Within TPSS, Ge3As4 in P-43m is found to have a volume per atom of 23.7 Å3/atom.

Within HISS, Heusler ZrRu2Sn (-0.5% (001) biaxial strain) is found to have a volume per atom of 16.2 Å3/atom.

Experimentally, RuAl (Pm-3m) has a volume of 13.39 Å³/atom (diffraction). RuAl in P42/mmc was studied in LDA, where its volume per atom equals 13.6 Å3/atom.

Within r²SCAN+rVV10, WSnS2Se2 in P-3m1 is found to have a volume per atom of 21.9 Å3/atom.